Formula; Symmetry; Case; Method; Remark; Result; lab value
Mn2PdCdSb2; R3m; -; PET-OMat-S (machine-learned potential); not the ground state; elastic tensor component C44 6.61 GPa; -
corundum-type In2O3; R-3c; -; DFT-PBE; -; volume per atom 13 Å3/atom; volume 12.61 Å³/atom (diffraction)
GeSi5; C2/m; [010] axis strained uniaxially by -1%; Tersoff (force field); -; "energy relative to the unstrained structure 0.890 meV atom⁻¹; longitudinal stress in uniaxial tension (+) or compression (−) -1.398 GPa"; -
Ga4P3N; P-43m; -; DFT-r2SCAN; doubtful: the gap is so narrow that the bands may be crossed or inverted; computed Eg (direct) 0.411 eV; -